{"formula": "GaSrLiP2", "sg": "I-4m2, tetragonal", "xc": "RPBE", "calculated E_gap [eV]": 0.90}
{"formula": "CrSmS3", "sg": "Pnma, orthorhombic", "xc": "PBE", "cell volume per atom [Å^3/atom]": 18.6}
{"formula": "α-manganese sulfide", "case": "in the MnSe lattice", "xc": "PBE", "density of states within about 0.2 eV of the Fermi energy [states/eV per atom]": 0.438, "average Fermi velocity [10⁵ m/s]": 4.645, "spin polarization near the Fermi level [%]": 16.94, "largest local spin magnetic moment μ_spin [μB]": 4.190, "expt.": "unstrained MnS (α, Fm-3m): ordered moment = 5 μB (for Mn, 4.2 K)"}
{"formula": "CsCl-type CoFe", "xc": "LDA", "density of states within about 0.2 eV of the Fermi energy [states/eV per atom]": 0.865, "average Fermi velocity [10⁵ m/s]": 3.311, "spin polarization near the Fermi level [%]": -63.66, "modulus of rigidity (Hill average) [GPa]": 101.6, "polycrystalline Young's modulus (Hill) [GPa]": 268.0, "C11 [GPa]": 318.8}
{"formula": "Sc2V2PtCu", "sg": "P4/mmm", "xc": "PBE", "calculated E_gap [eV]": 0.00}
{"formula": "Nb2CN", "sg": "Imma, orthorhombic", "xc": "PET-OMAD-S (machine-learned potential)", "formation energy [eV/atom]": -0.95}
{"formula": "TaAl3O7", "sg": "C2221, orthorhombic", "xc": "PBEsol", "theoretical density [g/cm³]": 5.631, "mean nearest-neighbour distance [Å]": 1.877, "cell parameter a [Å]": 7.260, "unit-cell edge length b [Å]": 9.506, "c-axis lattice parameter [Å]": 6.391, "first-shell ⟨d⟩ at the Al site [Å]": 2.100}
{"formula": "antifluorite Mg2Sn", "sg": "Fm-3m", "xc": "PET-OMAD-S (machine-learned potential)", "cell volume per atom [Å^3/atom]": 25.5, "expt.": "volume = 25.80 Å³/atom (diffraction)"}
{"formula": "Ti2PtNiSi4", "sg": "Pm", "case": "+0.5% biaxial strain in the (010) plane", "xc": "PW91", "calculated E_gap [eV]": 0.00}
{"formula": "strontium oxide", "sg": "P63/mmc, hexagonal", "case": "input structure in space group P63/mmc", "xc": "LDA", "formation energy [eV/atom]": -3.03, "expt.": "SrO (Fm-3m): formation enthalpy = -590.4 kJ/mol (298 K)"}
{"formula": "lead zirconate", "sg": "P4mm, tetragonal", "xc": "MACE-MPA-0 (machine-learned potential)", "cell volume per atom [Å^3/atom]": 15.2, "expt.": "PbZrO3 (Pbam): volume = 14.27 Å³/atom (100 K, diffraction)"}
{"formula": "Mo2WTaS8", "sg": "Pmm2, orthorhombic", "xc": "PBE+D3(BJ)", "longest S bond length in the first coordination shell [Å]": 2.448}
{"formula": "AlTlNi6N2", "sg": "P4/mmm, tetragonal", "case": "biaxial ε_∥ = +2.25%, (001) plane", "xc": "PBEsol", "cell parameter a [Å]": 3.867, "c-axis lattice parameter [Å]": 7.448, "theoretical density [g/cm³]": 9.116, "mean nearest-neighbour distance [Å]": 2.051, "shortest Al–X distance (X in the first shell) [Å]": 2.575, "longest Al bond length in the first coordination shell [Å]": 2.735}
{"formula": "zirconium diselenide", "sg": "P-3m1, trigonal", "case": "ε_[11-20] = -3%, uniaxial", "xc": "PBE+D3(BJ)", "lowest optical-branch frequency at the BZ center (negative for an imaginary mode) [1/cm]": 111.0}
{"formula": "CuRb2SbCl6", "sg": "Fm-3m, cubic", "xc": "rSCAN", "electron effective mass m* [mₑ]": 0.37}
{"formula": "WIrO5", "sg": "Amm2, orthorhombic", "xc": "r²SCAN", "cell volume per atom [Å^3/atom]": 13.1}